Calculated properties

- Ni₄PtCo₄ in I4/mmm, No. 139, +2.4% strain applied along the [100] axis: r²SCAN calculated energy band gap 0.0 eV
- B20 PtAl in P213, +1% uniaxial strain along [110]: HSE calculated energy band gap 0.0 eV; vs experimental value: unstrained PtAl (P213): band gap 0 eV (a metal, no gap)
- Bi₂Sb₂Se₃Te₃ in R3̄m, No. 166, ordering with R3̄m symmetry, 0% of pairs unlike: rev-vdW-DF2 (remark: doubtful: the gap is so narrow that the bands may be crossed or inverted) calculated energy band gap 0.1 eV
- Co₂Gd₂B₃C in P1, No. 1: HSE calculated energy band gap 0.0 eV
- Li3N in P6/mmm, -2% biaxial strain in the (0001) plane: GW (G0W0@PBE) calculated energy band gap 1.8 eV; vs experimental value: unstrained Li3N (P6/mmm): band gap 2.2 eV (300 K)
- Sn₃AgAu₄Sr₂ in P4̄m2, No. 115, +2% (001) biaxial strain, out-of-plane dimension fixed: v2-sregTM calculated energy band gap 0.0 eV
- Sc2In2BN5 in R3m, at 20 GPa: GGA-PBEsol calculated energy band gap 1.4 eV
- SnPb₂Si₃C₆ in P1, No. 1: HSEsol calculated energy band gap 0.0 eV
- Tl4C2Te5Se in C2: r²SCAN calculated energy band gap 0.8 eV
- Ba3Be3As2PH3 in R3: LC-ωPBE calculated energy band gap 6.5 eV
- BiBaPO₆ in P312, No. 149: HSE calculated energy band gap 3.1 eV
- NiPt₇ in Fm3̄m, No. 225, under uniaxial strain of -3% in the [111] direction, other dimensions fixed: HSE calculated energy band gap 0.0 eV
- HfBi₂BaO₆ in R3, No. 146, +2.25% [0001]/[11̄00] shear strain: HSE calculated energy band gap 4.1 eV
- CrLaCl₂F₄ in I4/mmm, No. 139: GGA-PBEsol calculated energy band gap 1.4 eV
- SnCo₄Mn₃ in P4/mmm, No. 123: PBEsol+DMFT calculated energy band gap 0.0 eV
- Sn₂HgMgP₄ in I4̄, No. 82: GGA-PBEsol calculated energy band gap 0.5 eV
- hexagonal delafossite CuScO₂, +0.75% strain applied along the [0001] axis: M06-2X (remark: doubtful: the step to a band edge, which was taken from another method's bands, may not hold here) calculated energy band gap 7.0 eV; vs experimental value: unstrained CuScO2 (phase not stated): band gap 3.5 eV
- AlKSe₂ in I4̄2d, No. 122, under 8 GPa pressure: HSE calculated energy band gap 3.8 eV
- MnHgTe2 in R-3m, spins parallel: r²SCAN calculated energy band gap 0.0 eV
- Rb2PbSe2 in Ibam: r²SCAN calculated energy band gap 1.8 eV
- WTaSSe₃ in P3̄m1, No. 164: MN12-SX calculated energy band gap 0.0 eV
- Na2SO4 in Cmcm: revTPSS calculated energy band gap 5.4 eV
- VTe (vanadium monotelluride) in Cmcm, No. 63, +2.4% strain applied along the [100] axis: LDA calculated energy band gap 0.0 eV
- Au7Zn2 in P-31m, on the lattice of Au7Ni2: HSE calculated energy band gap 0.0 eV